{"compound": "Na2LaNdO4", "space_group": "No. 119", "system": "+1% uniaxial strain along [110]", "method": "PBEsol", "magnetization M [μB per atom]": 0.4}
{"compound": "NiCrO4", "space_group": "Cmcm", "method": "PBEsol", "volume per atom [Å3/atom]": 11, "observed": "volume 11.57 Å³/atom (diffraction)"}
{"compound": "KNaZn2F6", "space_group": "Fm-3m", "system": "-3% uniaxial strain along [001]", "method": "PBE", "crystal density [g/cm3]": 3.756, "average nearest-neighbor distance [Å]": 2.194, "smallest first-neighbour distance of potassium [Å]": 2.866, "distance from K to its farthest first-shell neighbor [Å]": 2.922, "⟨ε⊥⟩ [%]": 0.866}
{"compound": "CoAu2InSn", "space_group": "No. 156", "method": "PET-OMat-S (machine-learned potential)", "volume per atom [Å3/atom]": 21}
{"compound": "MoAg", "space_group": "No. 166", "method": "EAM (force field)", "Voigt–Reuss–Hill shear modulus [GPa]": 38.68, "Young's modulus (Voigt–Reuss–Hill average) [GPa]": 105.6, "elastic modulus C11 [GPa]": 206.2, "elastic modulus C12 [GPa]": 112.4, "elastic modulus C13 [GPa]": 81.84, "elastic modulus C33 [GPa]": 211.3}
{"compound": "cubic perovskite CsCaCl3", "system": "+3% biaxial strain in the (110) plane", "method": "PET-MAD-S 1.6+D3(BJ) (machine-learned potential)", "remark": "without LO-TO splitting", "top zone-centre optical mode [cm⁻¹]": 277}
{"compound": "SnTe", "space_group": "No. 216", "method": "rev-vdW-DF2", "formation energy from the elements [eV/atom]": 0.0, "observed": "SnTe (Fm-3m): formation enthalpy -60.7 kJ/mol, or -0.315 eV/atom (298 K)"}
{"compound": "Cs2AuPBr6", "space_group": "P4/mmm", "method": "rev-vdW-DF2", "density of electronic states g(E) within roughly 0.2 eV on either side of the Fermi level [states/eV per atom]": 0.144}
{"compound": "Fe3Co3Ni2", "space_group": "No. 47", "method": "optB88-vdW", "formation energy from the elements [eV/atom]": 0.0}
{"compound": "NbMoGe2Si2", "space_group": "F222", "system": "-2.25% uniaxial strain along [100], other dimensions held", "method": "PBE", "density of electronic states g(E) within roughly 0.2 eV on either side of the Fermi level [states/eV per atom]": 0.459, "strain energy per atom [meV atom⁻¹]": 8.636, "uniaxial tensile stress (negative in compression) [GPa]": -8.181}
{"compound": "Ba3TaTi2O9", "space_group": "P4/mmm", "method": "r²SCAN", "volume per atom [Å3/atom]": 13}
{"compound": "Hf3Ni4", "space_group": "No. 148", "method": "PET-OMat-S (machine-learned potential)", "lowest Γ-point phonon frequency excluding acoustic modes (imaginary reported as negative) [cm⁻¹]": 56.77}
{"compound": "VOF", "space_group": "R-3", "method": "LDA", "largest atomic spin magnetic moment [μ_B]": 1.860}
{"compound": "L12 La3In", "space_group": "No. 221", "method": "r²SCAN", "elastic modulus C44 [GPa]": 22.11, "νH": 0.299, "longitudinal acoustic velocity (polycrystalline average) [km s⁻¹]": 3.098, "transverse sound velocity vt of the polycrystalline aggregate [km s⁻¹]": 1.658, "elastic Debye temperature θD [K]": 172.4}
{"compound": "LaAu", "space_group": "No. 63", "method": "PET-OMat-S (machine-learned potential)", "lowest Γ-point phonon frequency excluding acoustic modes (imaginary reported as negative) [cm⁻¹]": 57.59}
{"compound": "AuAsSn2O6", "space_group": "Pmm2", "method": "MACE-MPA-0 (machine-learned potential)", "volume per atom [Å3/atom]": 14}
{"compound": "CdMgZn2Se4", "space_group": "No. 111", "system": "+2.4% biaxial strain in the (110) plane", "method": "PBE+D3(BJ)", "harmonic average of the effective mass of holes over crystal directions [m0]": 0.255}
{"compound": "Nb4TiN5", "space_group": "No. 139", "system": "+1% biaxial strain in the (100) plane, other dimensions held", "method": "PBE", "strain energy per atom [meV atom⁻¹]": 4.427, "⟨σ∥⟩ (tension positive) [GPa]": 6.385}
{"compound": "Ba2PbSnO6", "space_group": "No. 225", "method": "PBEsol", "remark": "without LO-TO splitting", "top zone-centre optical mode [cm⁻¹]": 708}
{"compound": "Li2NiMn3O8", "space_group": "R-3m", "system": "+0.5% biaxial strain in the (0001) plane", "method": "LDA+U", "remark": "not the ground state", "largest atomic spin magnetic moment [μ_B]": 3.089, "observed": "unstrained LiNi0.5Mn1.5O4 (cation-ordered cubic spinel, P4332): ordered moment 2.8 μB (for Mn, 5 K, neutron powder diffraction)"}
{"compound": "SrInGa", "space_group": "Pnma", "method": "PBEsol", "calculated band-gap energy [eV]": 0.0}
{"compound": "C", "space_group": "No. 166", "system": "-3% biaxial strain in the (0001) plane", "method": "rev-vdW-DF2", "strain energy per atom [meV atom⁻¹]": 66.56, "⟨σ∥⟩ (tension positive) [GPa]": -42.33}
{"compound": "ScSi2TaO8", "space_group": "I-4m2", "system": "-0.75% biaxial strain in the (110) plane", "method": "rSCAN", "harmonic average of the effective mass of holes over crystal directions [m0]": 2.297}
{"compound": "CdCu3O4", "space_group": "No. 6", "method": "PW91+U", "density of states at the Fermi level [states/eV per atom]": 0.517}
{"compound": "HfSSe", "space_group": "No. 156", "system": "-1.5% biaxial strain in the (0001) plane", "method": "r2SCAN+D3(BJ)", "strain along the (0001) plane normal [%]": 0.649}
{"compound": "IrAl2", "space_group": "No. 139", "method": "MACE-MPA-0 (machine-learned potential)", "remark": "without LO-TO splitting", "top zone-centre optical mode [cm⁻¹]": 437}
{"compound": "β-Si3N4", "space_group": "P63/m", "method": "non-SCC DFTB (tight binding)", "compression modulus [GPa]": 315, "observed": "bulk modulus 270 GPa (equation of state)"}
{"compound": "MnCo", "space_group": "No. 221", "method": "LDA", "elastic Debye temperature θD [K]": 545.2}
{"compound": "NaAuBr2", "space_group": "No. 166", "system": "at 1 GPa", "method": "r²SCAN", "volume per atom [Å3/atom]": 24}
{"compound": "3C-SiC", "method": "PBE+D3(BJ)", "formation energy from the elements [eV/atom]": -0.3, "observed": "formation enthalpy -62.7 kJ/mol (3C, 298 K)"}
{"compound": "Pb6S5Se", "space_group": "No. 164", "method": "PET-OMat-S (machine-learned potential)", "remark": "without LO-TO splitting", "top zone-centre optical mode [cm⁻¹]": 223}
{"compound": "GaAl2N3", "space_group": "No. 21", "system": "+2% biaxial strain in the (100) plane", "method": "PBEsol", "calculated band-gap energy [eV]": 3.0, "observed": "GaAl2N3 (alloy, P63mc): band gap 4.87 eV (film, optical transmittance and reflectance)"}